Crystal; Space group; System; experimental value; Method; Cell volume per atom [A^3/atom]
rhombohedral NaLiNb2O6 (sodium lithium niobium oxide); R3; P = 1.5 GPa; -; MACE-MPA-0 (machine-learned potential); 11.8
orthorhombic CuGeVO4; Cmcm; -; -; PBE+U; 11.3
CrSi2; P6422; -2.4% uniaxial strain along [0001]; unstrained CrSi2 (P6422): volume = 12.02 Å³/atom (diffraction); PET-MAD-S 1.6 (machine-learned potential); 11.5
Ba2ZrTiO6; Amm2; -; -; LDA; 13.6
cubic intermetallic Ag3Pt; Pm-3m; (001) in-plane biaxial strain of +0.75%; -; PBEsol; 16.2
tetragonal HfGeO4; P-4m2; -; HfGeO4 (I41/a): volume = 10.34 Å³/atom (diffraction); PBE; 10.9
monoclinic SnGa4Se7 (tin gallium selenide); Pc; -; volume = 26.25 Å³/atom (293 K, diffraction); PET-OMAD-S (machine-learned potential); 26.2
tetragonal SrBi2Ta2O9 (strontium bismuth tantalum oxide); I4/mmm; (001) in-plane biaxial strain of -3%; unstrained SrBi2Ta2O9 (I4/mmm): volume = 13.85 Å³/atom (diffraction); r2SCAN; 13.1
Ti8CN3; P2/m; at 6 GPa; -; PBEsol; 11.9
CuIn; P4/mmm; -; -; PET-OMat-S (machine-learned potential); 17.6
HfZrSe2Te2; P-3m1; -1.5% biaxial strain in the (0001) plane; -; rev-vdW-DF2; 26.8
hexagonal intermetallic HfTa3; P-6m2; -; -; r2SCAN; 19.3
monoclinic Ga2AlAs3 (gallium aluminum arsenide); Cm; uniaxial strain ∥ [100]: -1.5%; -; MACE-MPA-0 (machine-learned potential); 23.4
rhombohedral TiAlN2 (titanium aluminum nitride); R3m; -; -; rev-vdW-DF2; 11.4
trigonal Ga5BAs6; P3m1; (10-10) in-plane biaxial strain of -3%; -; SevenNet-l3i5 (machine-learned potential); 21.4
hexagonal Co3Si2 (cobalt silicide); P-6m2; -; -; PBEsol; 11.5
tetragonal ordered Sn0.5Ge1.5Pb; I-4m2; uniaxial strain ∥ [100]: +4.5%; -; PBEsol; 31.1
rhombohedral intermetallic Fe2Ni3; R-3m; (0001) in-plane biaxial strain of +0.75%; -; EAM (force field); 11.0
tetragonal TaO2F; P42/mmc; P = 4.5 GPa; -; PBE; 15.0
hexagonal intermetallic WPb2; P6222; P = 0.5 GPa; -; PET-OMAD-S (machine-learned potential); 21.6
orthorhombic ordered Ge0.3Si0.7; Imm2; (001) in-plane biaxial strain of -1.6%; -; PET-MAD-S 1.6 (machine-learned potential); 20.5
α-Sn; -; -; volume = 34.19 Å³/atom (diffraction); PBE; 36.8
hexagonal HfSiC2; P63mc; -; -; PET-OMAD-S (machine-learned potential); 13.1
cubic BaPbTiSnO6; F-43m; -; -; LDA; 12.7